DFT results

When β-trisilicon tetranitride is calculated with WC, the ΔH_f is -1.34 eV/atom. In experiments on it, the formation enthalpy is -828 kJ/mol (powder, 298.15 K, fluorine combustion calorimetry).

We ran PBEsol on CuZrSiP in P4/nmm, no. 129 and found that its ΔH_f is -0.82 eV/atom.

We ran PBEsol on β-iron monoboride in Pnma, no. 62 and found that its ΔH_f is -0.43 eV/atom. As measured, it has a formation enthalpy of -71.1 kJ/mol (298 K).

When Zn5S2Te3 in R3m is calculated with LDA (remark: doubtful: it includes the strain energy of another functional's geometry), the ΔH_f is -0.55 eV/atom.

We ran PW91 on B20 PtAl in P213 (remark: doubtful: it includes the strain energy of another functional's geometry) and found that its ΔH_f is -1.06 eV/atom. In experiments on it, the formation enthalpy is -47.95 kcal/mol (298 K).

When t-zirconium(IV) oxide is calculated with PBEsol (remark: doubtful: it includes the strain energy of another functional's geometry), the ΔH_f is -3.53 eV/atom. Experiment gives ZrO2 (monoclinic, P21/c) a formation enthalpy of -258.1 kcal/mol.

We ran PBEsol on Sc4YN5 in Immm, no. 71 and found that its ΔH_f is -2.01 eV/atom.

When FeMg2SrH8 in P-3m1, no. 164 is calculated with PBEsol, the ΔH_f is -0.53 eV/atom.

We ran r2SCAN+rVV10 on Ge3Si5 in Amm2, no. 38 (remark: doubtful: it includes the strain energy of another functional's geometry) and found that its ΔH_f is 0.01 eV/atom.

We ran PBEsol on Zn4MgS4Se in R3m, no. 160 and found that its ΔH_f is -0.90 eV/atom.

When Th4O4Se3S in I4mm, no. 107 is calculated with r2SCAN+D3(BJ) (remark: doubtful: it includes the strain energy of another functional's geometry), the ΔH_f is -3.31 eV/atom.

We ran revPBE+D3(BJ) on In4SbP3 in P-43m and found that its ΔH_f is -0.05 eV/atom.